With r²SCAN, we obtain for an indium dopant on a tin site (InSn) in SnGe3 (tin germanide) (space group R3m, #160) (In doping level: 25%) a lattice constant a of 4.156 Å, a lattice constant c of 20.67 Å, a mean distance from the doped site to its 4 nearest neighbours of 2.588 Å and a change in volume per atom of -0.269 %. With vdW-DF, we obtain for a titanium dopant on a lanthanum site (TiLa) in Ba2LaNbO6 (barium lanthanum niobium oxide) (space group C2/m, #12) (1 out of 4) a theoretical widest gap near the Fermi level of 2.542 eV and a theoretical gap between filled and empty levels of 0.000 eV. With GGA-PBEsol, we obtain for RuFe2Ni intermetallic (space group P4/mmm, #123) (remark: without LO-TO splitting) a top optical phonon of 245 cm-1. With rev-vdW-DF2, we obtain for Hf5ZrN6 (hafnium zirconium nitride) (space group C2/m, #12) (remark: doubtful: it includes the strain energy of another functional's geometry) an energy of formation of -2.0 eV/atom. Calculations on a sheet of Bi2Te3 (space group R-3m) (2 layers) with PBE+D3(BJ) yield a cleavage energy of 0.5 J/m2. Calculations on N substituting for O (next to 1 Zr) in Pb2ZrTiO6 (space group I4mm) (1 in 18) with GGA-PBE yield a theoretical widest gap near the Fermi level of 1.110 eV and a theoretical gap between filled and empty levels of 0.000 eV. With r²SCAN, we obtain for Ge2Sb4SeTe7 (space group Cm, #8) (remark: doubtful: it includes the strain energy of another functional's geometry) an energy of formation of -0.1 eV/atom. Calculations on a cubic palladium diselenide(001) slab (6.2 Å thin film) with MACE-MPA-0 (machine-learned potential) yield a surface energy of 0.2 J/m2. Calculations on NiFe intermetallic (space group R-3m, #166) with GGA-PBE yield a density of states within about 0.2 eV of the Fermi level of 0.903 states/eV per atom, a mean Fermi velocity of 3.445 10⁵ m/s, a spin polarisation near the Fermi level of -61.98 % and a largest spin moment on one atom of 2.548 μB. As measured, NiFe (alloy, Fm-3m) has an ordered moment of 2.6 μB (for Fe, neutron diffuse scattering). With r2SCAN+D3(BJ), we obtain for a nitrogen dopant on a sulfur site (NS) (next to 3 Ti) in TiMoS4 (titanium molybdenum sulfide) (space group P-6m2, #187) (1 out of 16) a substitution energy of 1.0 eV. With GGA-PBE, we obtain for the (110) surface of PtNiSi (platinum nickel silicide) (space group F-43m, #216) (7.8 Å thin film) a theoretical band gap of 0.0 eV. In the lab, bulk PtNiSi (P-62m) shows a band gap of 0 eV (metallic, no gap). Calculations on Na3Pb2 intermetallic (space group C2/m, #12) with GGA-PBE (remark: doubtful) yield a density of states within about 0.2 eV of the Fermi level of 0.286 states/eV per atom.